Q: What does HSE06 give for AgPS (Pnma) (at 4.5 GPa)?
A: The V/N is 19.6 Å3/atom.

Task: estimate the PBEsol result for TiMo$_{3}$C$_{2}$N$_{2}$ (I4/mmm, No. 139).
Answer: V/N 9.9 Å3/atom

Task: estimate the CHGNet 0.3.0 (machine-learned potential) result for cubic WO$_{3}$.
Answer: V/N 14.4 Å3/atom
When WO3 (P21/c) is measured, the volume is 13.22 Å³/atom (diffraction).

Q: What does MACE-MPA-0 (machine-learned potential) give for DyYV2O8 (I-4m2)?
A: The V/N is 13.9 Å3/atom.

Task: estimate the PBEsol result for KHBr2 (R-3m) (-2.4% uniaxial strain along [1-100]).
Answer: V/N 35.6 Å3/atom

Q: What does HSE06 give for Pb$_{4}$SnS$_{4}$Se (R$\bar{3}$m, No. 166) (+2% (0001) biaxial strain)?
A: The V/N is 27.2 Å3/atom.

Q: What does WC give for Cu3Au-type VIr$_{3}$ (+3% [001] uniaxial strain)?
A: The V/N is 13.9 Å3/atom.
As measured, unstrained VIr3 (Pm-3m) has a volume of 13.85 Å³/atom (diffraction).

Task: estimate the r²SCAN+SOC result for AuCd-type MoPt (-0.8% (010) biaxial strain).
Answer: V/N 14.9 Å3/atom

Q: What does MACE-MPA-0 (machine-learned potential) give for YCr$_{2}$SiP (I4mm, No. 107) (remark: not the ground state)?
A: The V/N is 15.5 Å3/atom.

Task: estimate the PET-OMAD-S+D3(BJ) (machine-learned potential) result for SO$_{3}$ (P2$_{1}$/c, No. 14).
Answer: V/N 13.3 Å3/atom
Experimentally, it has a volume of 13.78 Å³/atom (diffraction).

Q: What does PBEsol give for BaZrN$_{2}$ (I$\bar{4}$2d, No. 122)?
A: The V/N is 19.0 Å3/atom.

Task: estimate the SCAN result for VFe3 (Pm-3m) (+1% uniaxial strain along [111]) (remark: doubtful).
Answer: V/N 11.8 Å3/atom

Q: What does HSE12s give for Ge3Si5 (R3m) (+1.6% uniaxial strain along [0001])?
A: The V/N is 21.3 Å3/atom.

Task: estimate the PBEsol result for Ba$_{5}$SrO$_{2}$S$_{4}$ (C2/m, No. 12).
Answer: V/N 26.8 Å3/atom

Q: What does HSE06 give for RbMgAsBrCl$_{5}$ (P1, No. 1)?
A: The V/N is 31.1 Å3/atom.

Task: estimate the N12 result for TaRu$_{2}$In (P4/mmm, No. 123).
Answer: V/N 15.9 Å3/atom

Q: What does r2SCAN give for Be3ZnSe4 (P-43m)?
A: The V/N is 18.5 Å3/atom.

Task: estimate the PBEsol result for ScAlN$_{2}$ (R$\bar{3}$m, No. 166) (external pressure of 2.5 GPa).
Answer: V/N 9.6 Å3/atom

Q: What does r2SCAN give for SrGeSSe (P4/mmm, No. 123)?
A: The V/N is 25.8 Å3/atom.

Task: estimate the vdW-DF3-opt1 result for CaCN$_{2}$ (R$\bar{3}$m, No. 166).
Answer: V/N 14.2 Å3/atom
In the lab, it shows a volume of 14.54 Å³/atom (diffraction).

Task: estimate the PBEsol result for CoPt$_{3}$Al$_{4}$ (R3, No. 146) (external pressure of 4.5 GPa).
Answer: V/N 13.5 Å3/atom

Task: estimate the mBEEF result for InO (I4/mmm) (at 4 GPa).
Answer: V/N 17.7 Å3/atom

Q: What does r²SCAN+D3(BJ) give for Sn$_{3}$S$_{2}$Se$_{4}$ (Cm, No. 8)?
A: The V/N is 25.2 Å3/atom.

Q: What does HSE06 give for trigonal Cs3Bi2Cl9 (P-3m1)?
A: The V/N is 36.2 Å3/atom.